Formula & Space group & Method & Formation enthalpy [eV/atom] & measured \\
\hline
CeTi2O6 & P-31m & r²SCAN & -3.42 & CeTi2O6 (C2/m): formation enthalpy = -2949 kJ/mol (298 K, oxide melt drop solution calorimetry) \\